Simulation summary

Crystal  Space group  System  Method  Remark  Calculated electronic band gap [eV]  lab value
monoclinic ZrSnPt2S8  C2/m  using the TiSnPt2S8 cell parameters  HSE06  -  1.29  -
Rb2VF4  I4/mmm  spins 120° spiral  HSE06  -  3.16  -
stannite Cu2CdSnS4  I-42m  +1% uniaxial strain along [100]  PBEsol  -  0.00  unstrained Cu2CdSnS4 (I-42m): band gap 1.41 eV
tetragonal Cr2NiAg  P4/mmm  -  HSE06  -  0.00  -
monoclinic ZrNbS4  P2/m  -  LDA  -  0.00  -
monoclinic C5H13Cl3N2Mg  P21  -  LDA  -  5.23  -
rhombohedral AuNi2IO6  R3  using the AgNi2IO6 cell parameters  HSE06  doubtful  0.00  -
Ga7AlTe3Se5  P3m1  at 8 GPa  B1WC  -  0.81  -
triclinic Si6CSn4Ge  P1  -1.5% equibiaxial strain in (010)  PBEsol  -  0.00  -
cubic Ba4AsS3  Pm-3m  +1.2% equibiaxial strain in (111)  PBEsol  -  0.00  -
ZnNiO2  R3m  spins up-up-down-down  rev-vdW-DF2+U  -  0.22  -
trigonal yttrium(III) selenide  P-3m1  -  HSE06  -  1.83  -
monoclinic Fe3CoPtNi5  Pm  -  r²SCAN  -  0.00  -
Pd5Cu  P-6m2  -  PBEsol  -  0.00  -
rhombohedral BBO  R3c  +2% axial strain in the [0001] direction  M11  -  11.60  unstrained BaB2O4 (R3c): optical gap 6.43 eV
MnRuPt2Ni2  P2/m  -  PBEsol+DMFT  -  0.00  -